vdW-DF2 gives ZrSc4O (No. 15) (+4.5% uniaxial strain along [100], other dimensions held) a DOS near E_F (about ±0.4 eV) of 1.268 states/eV per atom. PBEsol gives A15 SnTa3 (+2% biaxial strain in the (110) plane) a DOS near E_F (about ±0.2 eV) of 1.043 states/eV per atom, an E(ε) − E(0) of 7.787 meV atom⁻¹ and a mean in-plane stress σ_∥ (positive = tensile) of 3.692 GPa. PBEsol predicts that Hf3NbO8 (Cmmm) (+2% uniaxial strain along [001], other dimensions held) (remark: doubtful: a missing or small moment may come from starting with too little spin, or none) has a calculated band gap of 0.00 eV. evGW@r²SCAN predicts that BAl3P4 (No. 38) has a calculated minimum direct band gap of 2.078 eV. evGW@r²SCAN predicts that beta-Li3PO4 (-1% uniaxial strain along [100]) has a calculated band gap of 10.22 eV. In the lab, unstrained Li3PO4 (Pnma) shows an optical gap of 8.37 eV (single crystal, 78 K, optical absorption edge at K = 100 cm-1). BEEF-vdW gives RhRbS2 (No. 160) a calculated band gap of 1.07 eV. mTASK gives NiPdF6 (No. 148) (spins up-up-down-down) a magnetic moment per atom of 0.00 μB per atom. As measured, NiPdF6 (LiSbF6 type, R-3) has a saturation moment per atom of 0.177 μB (4.2 K, magnetization vs 1/H). r2SCAN gives Hf4Mo3 (R-3m) (on the lattice of Nb4Mo3) an average nearest-neighbor distance of 2.756 Å and a mean bond length between the Hf site and its 8 nearest neighbours of 2.799 Å. PBEsol predicts that hafnon (HfSiO4) has a mean atomic volume of 10.7 Å³ per atom. In the lab, it shows a volume of 10.73 Å³/atom (diffraction). r²SCAN+D3(BJ) predicts that AgC2N3 (No. 63) has a calculated minimum direct band gap of 3.461 eV. r2SCAN predicts that Bi2CaO6 (No. 162) has an E_form of -1.50 eV/atom. PET-OMat-S (machine-learned potential) predicts that PbSr2B3P3O15 (No. 5) has a mean atomic volume of 12.1 Å³ per atom. PET-MAD-S 1.6 (machine-learned potential) predicts that Hf2C (No. 164) has a single-crystal elastic constant C11 of 248.1 GPa, a single-crystal elastic constant C12 of 49.18 GPa, a single-crystal elastic constant C13 of 30.52 GPa, a single-crystal elastic constant C33 of 268.6 GPa and a single-crystal elastic constant C44 of -54.68 GPa. LDA gives Ti2HfTe6 (No. 162) (P-31m order with 33% unlike pairs) (remark: doubtful: it includes the strain energy of another functional's geometry) an energy relative to the P-31m ordering with 67% unlike pairs of -0.416 meV atom⁻¹. HSE12s gives AgCu3Zr2Si4 (No. 21) a calculated band gap of 0.00 eV. rev-vdW-DF2 predicts that SeOF2 (No. 11) (remark: doubtful: two programs disagree under rev-vdW-DF2) has a mean atomic volume of 15.8 Å³ per atom. When SeOF2 (Pca21) is measured, the volume is 16.44 Å³/atom (diffraction). AM05 gives Ru2MoTi (No. 123) (+1.6% biaxial strain in the (100) plane, other dimensions held) a mean magnitude of the group velocity on the Fermi surface of 4.106 10⁵ m/s. r2SCAN predicts that Ni2PtCoSi4 (No. 107) (remark: without LO-TO splitting) has a highest optical phonon frequency at Γ of 452 cm-1. r2SCAN gives ZrFeMnGe2 (No. 119) a magnetic moment per atom of 1.01 μB per atom. evGW@r²SCAN predicts that gurimite (V2Ba3O8) (+1% biaxial strain in the (0001) plane) has a calculated band gap of 7.20 eV. As measured, unstrained V2Ba3O8 (R-3m) has a band gap of 3.8 eV (powder, diffuse reflectance). HSE06 gives WCa3O6 (No. 14) (+1.5% biaxial strain in the (100) plane) a calculated minimum direct band gap of 4.926 eV, an E(ε) − E(0) of 4.092 meV atom⁻¹ and a mean in-plane stress σ_∥ (positive = tensile) of 3.564 GPa. PBEsol predicts that ordered Sn0.5GeSi1.5N4 (No. 9) (remark: without LO-TO splitting) has a highest optical phonon frequency at Γ of 1004 cm-1. HSE06 gives Zn4CuAg (No. 12) (-3% biaxial strain in the (100) plane) (remark: doubtful: it relaxed to a cell whose proportions differ from the given one's by over 8%) a calculated band gap of 0.00 eV. MACE-MPA-0 (machine-learned potential) predicts that Pt3Fe5 (No. 119) has a Voigt–Reuss–Hill shear modulus of 60.94 GPa, an aggregate Young's modulus Y (VRH) of 164.7 GPa, a single-crystal elastic constant C11 of 216.1 GPa, a single-crystal elastic constant C12 of 178.1 GPa, a single-crystal elastic constant C13 of 154.9 GPa and a single-crystal elastic constant C33 of 255.7 GPa. PBEsol predicts that Zn2SrO3 (No. 71) has a static ε_r of 25.9. PBEsol predicts that SnCdPb2Te4 (No. 65) has a mean atomic volume of 31.3 Å³ per atom. SevenNet-0+D3(BJ) (machine-learned potential) gives ZnAg2Ba2O2Te2 (No. 139) (remark: without LO-TO splitting) a highest optical phonon frequency at Γ of 334 cm-1. PBEsol gives AuNiPd6 (No. 123) (spins ferromagnetic) a mean atomic volume of 14.4 Å³ per atom. SCAN gives KLaSn2O6 (P4/mmm) (-1.2% uniaxial strain along [100]) a mean atomic volume of 13.3 Å³ per atom. PET-OMat-S (machine-learned potential) predicts that In2Zr6N (No. 123) has a single-crystal elastic constant C44 of 54.40 GPa, a Poisson's ratio (Hill) of 0.325, a longitudinal acoustic velocity (polycrystalline average) of 4.901 km/s, a polycrystalline transverse sound velocity of 2.495 km/s and a Debye temperature derived from elastic moduli of 305.3 K. r2SCAN predicts that Pt3Nb (No. 59) (+1% biaxial strain in the (001) plane, other dimensions held) has a calculated band gap of 0.00 eV. PBEsol predicts that NbAu3Te4 (No. 44) has a mean atomic volume of 26.8 Å³ per atom.